* Nb3V2CN4 (R-3m, #166): PET-OMat-S (machine-learned potential) E_f -0.8 eV atom⁻¹
* WMoSe4, two-dimensional (2D) nanosheet, isotropic in-plane strain of +2%: PBE calculated band-gap energy 1.4 eV
* NbAs2 (Pa-3): AM05 calculated band-gap energy 0.0 eV [measured: NbAs2 (C2/m): band gap = 0 eV (a metal, no gap)]
* barium monosilicide (Cmcm, #63): PET-OMat-S (machine-learned potential) atomic volume 32 A^3/atom [measured: volume = 30.97 Å³/atom (diffraction)]